Computed values

[r2SCAN+SOC] monoclinic In5Sn2 (space group C2/m), neutral missing indium atom (site 1 of 3), 28-atom simulation cell: electronic DOS in a window of about ±0.4 eV centered on the Fermi energy = 0.454 states/eV per atom
[GGA-PBEsol] trigonal SrCoSeO6 (11-20) surface (space group P312), film thickness 9.7 Å: largest single-site spin moment (m_max) = 1.480 μB
[GGA-PBEsol] hexagonal CsLuTe2 (11-20) surface (space group P63/mmc), film thickness 8.8 Å: surface formation energy = 0.39 J/m²
[HISS] pyrite-type MgO2, magnesium-site palladium, 1 in every 16 substituted: calculated maximum gap around the Fermi energy = 4.614 eV, calculated electronic gap between occupied and empty levels = 4.614 eV, total spin moment per cell = 2 μB, largest single-site spin moment (m_max) = 1.469 μB; vs measured: MgO2 (Pa-3): optical gap = 4.41 eV (nanostructure, UV-Vis absorption)
[HSE] rhombohedral InGa2BAs4 (11-20) surface (space group R3m), film thickness 5.9 Å: calculated Eg^dir = 0.669 eV
[LAK] 4H-Ag (space group P63/mmc), gallium at a substitutional site (site 2 of 2), x_Ga = 25%: electronic DOS in a window of about ±0.4 eV centered on the Fermi energy = 0.268 states/eV per atom
[GGA-PBEsol] orthorhombic Co5Pt6Cu (010) surface (space group Cmmm), film thickness 5.7 Å: mean distance to the closest neighbouring atom = 2.596 angstrom, slab thickness between the outermost nuclei = 3.758 angstrom, closest atom–atom distance = 2.562 angstrom
[MACE-MPA-0 (machine-learned potential)] LaCuGa3 (space group Fmm2): bulk modulus = 71 GPa
[HSE] hexagonal IrZnIn2 (space group P63/mmc): calculated electronic band gap = 0.00 eV
[PET-OMat-S (machine-learned potential)] orthorhombic MgNi2H3 (110) surface (space group Cmce), film thickness 8.0 Å: surface formation energy = 0.83 J/m²
[rev-vdW-DF2] tetragonal RuIr6Ga (space group P4/mmm), neutral boron interstitial, 32-atom simulation cell: electronic DOS in a window of about ±0.4 eV centered on the Fermi energy = 0.687 states/eV per atom
[DD-r2SCANH] trigonal CsKSeF6 (space group P312), neutral selenium interstitial, 27-atom simulation cell (remark: doubtful): calculated maximum gap around the Fermi energy = 4.884 eV
[HSE06+D3(BJ)] monoclinic NbW2Mo2S10 (space group Cm): electronic DOS in a window of about ±0.4 eV centered on the Fermi energy = 0.169 states/eV per atom
[GGA-PBEsol] Ti5AlPb2 (space group I4/mcm), (101) surface, 4.6 Å film: electronic DOS in a window of about ±0.2 eV centered on the Fermi energy = 1.493 states/eV per atom
[GGA-PBEsol] orthorhombic Ga4NPAs2 (space group Amm2), neutral arsenic on the gallium site (next to 2 As and 2 P), 32-atom simulation cell: electronic DOS in a window of about ±0.4 eV centered on the Fermi energy = 0.087 states/eV per atom
[GGA-PBEsol] cubic Ba2AuCu (space group Fm-3m): average volume per atom = 29.6 Å³ per atom
[GGA-PBEsol] Nb2AuC (space group R3m), (11-20) surface, 7.8 Å film: workfunction = 3.81 eV
[GGA-PBEsol] monoclinic Mg4HgPbSe4Te2 (space group Cm): bulk modulus = 40 GPa
[r2SCAN+rVV10] tetragonal Ca5Ag4Zn (101) surface (space group P4/mmm), film thickness 14.3 Å: electronic DOS in a window of about ±0.2 eV centered on the Fermi energy = 0.649 states/eV per atom
[r²SCAN] cubic Al (001) surface (space group P4132), film thickness 10.4 Å: surface formation energy = 0.95 J/m²; vs measured: Al (fcc, Fm-3m): mean surface energy = 1.169 J/m² (polycrystal, ultrasonic measurement)
[r²SCAN] wolframite-type ScTaO4, tantalum-site molybdenum, 1 in every 4 substituted: total spin moment per cell = 1 μB
[SOGGA] ScCu6Si2 (space group P4/mmm): electronic DOS in a window of about ±0.4 eV centered on the Fermi energy = 0.347 states/eV per atom
[r²SCAN] rutile TiO2 (space group P42/mnm), (110) surface, 13.0 Å film: surface formation energy = 0.65 J/m²; vs measured: TiO2 (rutile, P42/mnm): mean surface energy = 2.2 J/m² (surface enthalpy)
[r2SCAN+D3(BJ)-ATM] monoclinic Sr6Ga9Al13Zn2 (space group C2), intermediate defect pair (remark: doubtful): E_int of the pair (< 0 for attraction) = 0.062 eV
[r²SCAN] Zr2Ni7 (space group C2/m), (001) surface, 11.9 Å film: electronic DOS in a window of about ±0.2 eV centered on the Fermi energy = 1.030 states/eV per atom
[HSE] orthorhombic Mn3B2O6 (space group Pnnm), oxygen-site fluorine (site 2 of 2), 1 in every 24 substituted (remark: not the ground state): calculated maximum gap around the Fermi energy = 1.910 eV, calculated electronic gap between occupied and empty levels = 1.213 eV, total spin moment per cell = 59 μB, largest single-site spin moment (m_max) = 4.455 μB
[HSE] rhombohedral Pt3Ag3Te8 (space group R-3m): electronic DOS in a window of about ±0.4 eV centered on the Fermi energy = 0.373 states/eV per atom
[SG4] hexagonal MgIn2 (10-10) surface (space group P-62m), film thickness 4.8 Å (remark: doubtful): electronic DOS in a window of about ±0.2 eV centered on the Fermi energy = 0.560 states/eV per atom
[BEEF-vdW] monoclinic CoNi2Se4 (001) surface (space group C2/m), film thickness 15.9 Å: workfunction = 5.45 eV
[HSE] orthorhombic FePd6Au5 (space group Cmmm): magnetic moment = 0.38 μB per atom
[PET-OMAD-S (machine-learned potential)] monoclinic CsTlCu2Ti2Se6 (space group Pm): E_form = -0.86 eV per atom
[r²SCAN] tetragonal Au4Cu (space group I4/mmm), gold-site indium (next to 8 Au and 4 Cu), 1 in every 20 substituted: substitution energy E_sub = -0.32 eV